Pb6S5Se [C2/m], -0.8% uniaxial strain along [100]
functional: DFT-HSE06
theoretical minimum direct band gap: 0.866 eV
E_strained − E_unstrained: 0.387 meV per atom
stress along the uniaxial loading direction (positive for tension): -0.531 GPa

CsKAl2Pb2 [P4mm], on the lattice of CsKIn2Pb2
functional: DFT-PBEsol
density of states within about 0.2 eV of the Fermi energy: 0.357 states/eV per atom

PtMn [P4/mmm, #123], (100)-plane biaxial strain: +3%, cell clamped out of plane
functional: DFT-PBEsol
magnetization M: 0.00 μB/atom

SnGe [C2/m, #12], (010)-plane biaxial strain: -3.6%, cell clamped out of plane
functional: revTPSS
density of states within about 0.2 eV of the Fermi energy: 0.383 states/eV per atom
E_strained − E_unstrained: 34.43 meV per atom
direction-averaged in-plane stress σ_ip (positive for tension): -7.775 GPa

Co2Ni3Pt5Cu6 [P1, #1], P1 ordering, 59% unlike pairs
functional: SevenNet-0 (machine-learned potential)
cell volume per atom: 12.8 Å^3/atom

Nb4Al [Fmmm]
functional: DFT-r2SCAN
density of states within about 0.2 eV of the Fermi energy: 0.913 states/eV per atom

Hf4TaSe8Te2 [P3m1, #156]
functional: MN15-L
density of states within about 0.4 eV of the Fermi energy: 0.270 states/eV per atom

BiVO4 [Cmcm]
functional: SCAN
cell volume per atom: 16.0 Å^3/atom
experimental value: BiVO4 (Pbcn): volume = 13.51 Å³/atom (diffraction)

MgMnF6 [P312, #149]
functional: DFT-PBEsol
unit-cell parameter a: 4.769 Å
unit-cell parameter c: 4.490 Å
theoretical density: 3.629 g/cm^3
mean nearest-neighbour distance: 1.838 Å
experimental value: MgMnF6 (LiSbF6 type, R-3): density = 3.39 g/cm³ (X-ray density)

MgMnSi [P4/nmm, #129], ε_[001] = +2.4%, uniaxial
functional: rVV10
density of states within about 0.2 eV of the Fermi energy: 0.543 states/eV per atom
near-E_F spin polarization: -2.96 %
max. atomic spin moment m_s: 1.887 Bohr magnetons
magnetocrystalline anisotropy per atom (positive favours an easy axis over an easy plane): 0.079 meV per atom
uniaxial magnetocrystalline anisotropy constant K_u (positive for easy axis): 0.798 MJ/m³
orbital moment m_orb of the most strongly magnetic element: 0.031 Bohr magnetons

Ti2CoPtSi2 [R3m, #160]
functional: vdW-DF-cx
remark: doubtful: it includes the strain energy of another functional's geometry
E_f: -0.50 eV/atom

ScZrN2 [P4/mmm]
functional: DFT-r2SCAN
density of states within about 0.2 eV of the Fermi energy: 0.216 states/eV per atom
Fermi velocity averaged over the Fermi surface: 8.928 10⁵ m/s

ZrMnPd6 [P4/mmm, #123]
functional: DFT-PBEsol
single-crystal elastic constant C44: 108.9 GPa
polycrystalline Poisson's ratio ν (Hill average): 0.321
polycrystalline P-wave velocity: 5.144 km s⁻¹
transverse acoustic velocity v_T in polycrystalline form: 2.642 km s⁻¹
Debye temperature from elastic constants: 357.2 K

Sc2TiO [P63/mmc, #194]
functional: LAK
density of states within about 0.2 eV of the Fermi energy: 0.759 states/eV per atom

NaLiPb2Cl6 [R3, #146], constrained to the NaLiSn2Cl6 lattice
functional: vdW-DF2
reciprocal of the direction-averaged inverse hole effective mass: 3.183 m_0

Cs3O4F [I4/mmm, #139], constrained to the Rb3O4F lattice
functional: DFT-PBEsol
density of states within about 0.2 eV of the Fermi energy: 1.058 states/eV per atom

C14H16N2S6 [P-1, #2], under 4 GPa
functional: PET-MAD-S 1.6+D3(BJ) (machine-learned potential)
cell volume per atom: 9.2 Å^3/atom

MnCoNi14 [Amm2, #38], ε_[010] = -2.4%, uniaxial
functional: DFT-HSE06
theoretical band gap: 0.00 eV

Al3GaO4 [C2, #5], biaxially strained by +1% in the (001) plane
functional: HSE12
theoretical minimum direct band gap: 4.028 eV
median optical transition energy: 8.619 eV

Ni3AuInBi [P-6m2, #187]
functional: DFT-HSE06
theoretical band gap: 0.00 eV

CuAl2AsSe2 [I-4m2, #119]
functional: DFT-r2SCAN
effective mass of electrons: 0.21 m_0

Ga6AlP3As4 [Imm2, #44]
functional: vdW-DF2
E_f: -0.40 eV/atom

WNiP [P-62m], -1.2% uniaxial strain along [0001]
functional: DFT-HSE06
theoretical band gap: 0.00 eV

Mg2Sc2Pt3 [R-3m, #166]
functional: PET-OMAD-S (machine-learned potential)
single-crystal elastic constant C44: 40.46 GPa
polycrystalline Poisson's ratio ν (Hill average): 0.318
polycrystalline P-wave velocity: 4.108 km s⁻¹
transverse acoustic velocity v_T in polycrystalline form: 2.120 km s⁻¹
Debye temperature from elastic constants: 268.4 K